Simulation summary

[HSE06] IGZO (InGaZnO₄) (space group R3m, no. 160), substitutional manganese impurity at the indium site, 1-in-7 replacement (remark: doubtful): computed widest gap near the Fermi level = 2.391 eV [lab value: undoped InGaZnO4 (phase not stated): band gap = 3.4 eV]
[LDA] MgVO₃ (space group Cmcm, no. 63), substitutional sulfur impurity at the oxygen site (2-fold site), 1-in-24 replacement (remark: doubtful): computed widest gap near the Fermi level = 1.585 eV
[GW (G0W0@r²SCAN)] beta-cadmium oxalate, substitutional silicon impurity at the carbon site, dopant: Si, 12.5% (remark: doubtful: differences from other cells or methods may come from unequal k-meshes, smearings or other settings): computed widest gap near the Fermi level = 5.598 eV, computed gap between filled and empty levels = 5.598 eV
[HISS] Mn₂Sn₃O₈ (space group C2/m, no. 12): computed widest gap near the Fermi level = 2.944 eV, computed gap between filled and empty levels = 2.944 eV, largest spin moment on one atom = 4.366 μB
[r²SCANh] nickel germanate (Ni₂GeO₄) (space group I4₁/amd, no. 141), substitutional platinum impurity at the nickel site, 1-in-8 replacement: computed widest gap near the Fermi level = 1.635 eV, computed gap between filled and empty levels = 1.635 eV, net spin moment of the cell = 14 μB, largest spin moment on one atom = 1.714 μB
[HSE06] MgHgS2 (space group R-3m), neutral Mg vacancy, 28-atom cell: computed widest gap near the Fermi level = 2.362 eV, computed gap between filled and empty levels = 0.000 eV
[HSE06+D3(BJ)] Y₂I₃ (space group C2/m, no. 12), neutral iodine vacancy (site 3 of 3), cell size N_atoms = 30: computed widest gap near the Fermi level = 0.947 eV, computed gap between filled and empty levels = 0.947 eV, net spin moment of the cell = 1 μB, largest spin moment on one atom = 0.155 μB
[GW (G0W0@PBEsol)] ScVO4 (space group Cmcm): computed widest gap near the Fermi level = 5.402 eV, computed gap between filled and empty levels = 5.402 eV [lab value: ScVO4 (I41/amd): optical gap = 3.49 eV (77 K, lowest band of the luminescence excitation spectrum)]
[DD-r²SCANH] Ca₆PtO₈ (space group Fm3̄m, no. 225), substitutional sulfur impurity at the oxygen site (6-fold site), 1-in-32 replacement: computed widest gap near the Fermi level = 4.607 eV, computed gap between filled and empty levels = 4.607 eV
[HSE06] zinc orthotitanate (Zn₂TiO₄) (space group P4₃22, no. 95), substitutional molybdenum impurity at the titanium site, 1-in-4 replacement (remark: doubtful): computed widest gap near the Fermi level = 1.914 eV [lab value: undoped Zn2TiO4 (cubic inverse spinel, Fd-3m): optical gap = 3.44 eV (direct Tauc plot, phase assigned within multiphase powder, diffuse reflectance Tauc plot)]
[r2SCAN] wolframite-type zinc molybdate, substitutional tungsten impurity at the zinc site, 1-in-4 replacement: computed widest gap near the Fermi level = 0.873 eV, computed gap between filled and empty levels = 0.366 eV [lab value: undoped ZnMoO4 (P2/c): band gap = 3.17 eV (powder, diffuse reflectance)]
[r²SCAN+rVV10] HfTi₅N₄O₆ (space group Cm, no. 8), substitutional germanium impurity at the titanium site (site 2 of 5), 1-in-15 replacement: computed widest gap near the Fermi level = 2.081 eV, computed gap between filled and empty levels = 2.081 eV